Simulation summary

Within r2SCAN meta-GGA, TiOF (C2/m) is found to have a formation energy of -3.33 eV per atom.

Within DFT (PBE), indium monoiodide (Cmcm) is found to have a formation energy of -0.49 eV per atom. When it is measured, the formation enthalpy is -116.3 kJ/mol (298 K).

InHg₂TlTe₄ (I4̄2m) was studied in DFT (PBE), where its formation energy equals -0.19 eV per atom.

Co₂AsO₄F (I4₁/amd) was studied in r2SCAN+U, where its formation energy equals -1.63 eV per atom.

CoTeSe (Pmn21) was studied in r2SCAN meta-GGA, where its formation energy equals -0.24 eV per atom.

CuMg₃Li₂As₃ (P3m1) was studied in r2SCAN meta-GGA, where its formation energy equals -0.71 eV per atom.

Within r2SCAN+U, Ni2Mn3F10 (C2/m) is found to have a formation energy of -2.67 eV per atom.

Within HSEsol, Be₃Cs₂TeSe₃ (Cc) is found to have a formation energy of -1.00 eV per atom.

CsCdScSe3 (Cmcm) was studied in r2SCAN+rVV10, where its formation energy equals -1.48 eV per atom.

NaSbBr₆ (R3) was studied in r2SCAN+rVV10, where its formation energy equals -0.80 eV per atom.

NiFeSb₂ (Pmma) was studied in r2SCAN meta-GGA, where its formation energy equals -0.09 eV per atom.

Au₅Mg₃Gd₂ (R3̄m) was studied in r2SCAN+rVV10, where its formation energy equals -0.70 eV per atom.

Al₂PdS₄ (P4₂/mnm) was studied in r2SCAN+rVV10, where its formation energy equals -0.98 eV per atom.

Within DFT (PBE), YFe4Ge2 (Pnnm) is found to have a formation energy of -0.33 eV per atom.

RhAgK₂F₆ (Cc) was studied in r2SCAN meta-GGA, where its formation energy equals -2.22 eV per atom.

Within r2SCAN meta-GGA, Rh₂SrSb₂ (I4/mmm) is found to have a formation energy of -0.74 eV per atom.

Within r2SCAN+rVV10, Mg₂SrBr₆ (P3̄1m) is found to have a formation energy of -1.92 eV per atom.

Within r2SCANh, RhRb₃ (Fm3̄m) is found to have a formation energy of 0.63 eV per atom.

KRu₂O₆H (Cc) was studied in r2SCAN meta-GGA, where its formation energy equals -1.23 eV per atom.

Within r2SCAN+U, V₂Ti₂K₃F₁₃ (I4/mmm) is found to have a formation energy of -3.31 eV per atom.

Within r2SCAN meta-GGA, V₂Cs₂O₅ (C2/m) is found to have a formation energy of -2.48 eV per atom.

Within DFT (PBE), NiTi₂As (R3m) is found to have a formation energy of -0.35 eV per atom.

Within r2SCAN meta-GGA, AlTi₆Ge (Amm2) is found to have a formation energy of -0.30 eV per atom.

MoCsP₂O₇ (P2₁/c) was studied in r2SCAN+U, where its formation energy equals -2.48 eV per atom.

Within r2SCAN+U, tellurium(VI) oxide (R3̄) (spin-unpolarized) is found to have a formation energy of -0.99 eV per atom. In the lab, TeO3 (R-3c) shows a formation enthalpy of -352 kJ/mol, or -0.911 eV/atom.

SnNi₃SbS₂ (R3̄m) (spin-unpolarized) was studied in r2SCAN+rVV10, where its formation energy equals -0.36 eV per atom.

CuBaNaK₇ (P3̄m1) was studied in r2SCAN meta-GGA, where its formation energy equals 0.01 eV per atom.

Within DFT (PBE), Rh₂NpSi₂ (I4/mmm) is found to have a formation energy of -0.79 eV per atom.

Within r2SCAN+rVV10, ZnGe₅As₂ (I4̄2d) (spin-unpolarized) is found to have a formation energy of -0.10 eV per atom.

BaSiB₂O₆ (P2₁2₁2₁) was studied in r2SCAN meta-GGA, where its formation energy equals -2.91 eV per atom.

FeSbAs (P2/m) was studied in r2SCAN meta-GGA, where its formation energy equals 0.06 eV per atom.

lepidocrocite (iron(III) oxyhydroxide) (Cmcm) was studied in r2SCAN meta-GGA, where its formation energy equals -1.38 eV per atom. Experiment gives it a formation enthalpy of -549.6 kJ/mol (powder, 298.15 K, acid-solution calorimetry).